InSeS (No. 14)
functional: r²SCAN+rVV10
formation energy: -0.52 eV atom⁻¹

MgNb4N3 (No. 166)
functional: r²SCAN
formation energy: -0.97 eV atom⁻¹

ZnMnO2 (No. 33)
functional: r²SCAN
formation energy: -1.76 eV atom⁻¹

Mg2Ir2Si (No. 71)
functional: GGA-PBEsol
formation energy: -0.55 eV atom⁻¹

Li2ZnBe3B2O8 (No. 81)
functional: r²SCAN
formation energy: -2.51 eV atom⁻¹

Th3GeO4 (No. 166)
functional: r²SCAN
formation energy: -3.28 eV atom⁻¹

Sc2B2O (P63/mmc)
functional: r²SCAN
formation energy: -1.86 eV atom⁻¹

mu-phase Ta6Ni7
functional: r²SCAN
formation energy: -0.26 eV atom⁻¹

InGaAl2N4 (No. 31)
functional: r²SCAN+rVV10
formation energy: -1.03 eV atom⁻¹

BaCuSi2BS7 (No. 144)
functional: r²SCAN
formation energy: -0.93 eV atom⁻¹

Zr12O13 (No. 38)
functional: r²SCAN
formation energy: -2.98 eV atom⁻¹

Nb2GaN (P63/mmc)
functional: r²SCAN
formation energy: -0.81 eV atom⁻¹

hafnium monosilicide (No. 141)
functional: r²SCAN
formation energy: -0.85 eV atom⁻¹
experimental value: HfSi (Pnma): formation enthalpy = -142.26 kJ/mol

HgCd2ZnS4 (Pmn21)
functional: r²SCAN
formation energy: -0.70 eV atom⁻¹

Sc5HfN5 (C2/m)
functional: r²SCAN
formation energy: -1.97 eV atom⁻¹

CsCl-type TiCo
functional: r²SCAN
formation energy: -0.41 eV atom⁻¹
experimental value: formation enthalpy = -0.428 eV/atom (298 K, direct synthesis calorimetry)